formula & space group & functional & remark & result & lab value \\
\hline
BiUTaO6 & Pc & r²SCAN & the magnetic order is undecided & max. atomic moment 1.70 μ_B; J_s 0.19 T; FM stabilisation energy against the most favourable competing order 0.0 meV per magnetic atom & - \\
orthorhombic sodium chromate & - & GGA-PBE & - & volume 14.3 Å³ per atom & volume = 13.84 Å³/atom (diffraction) \\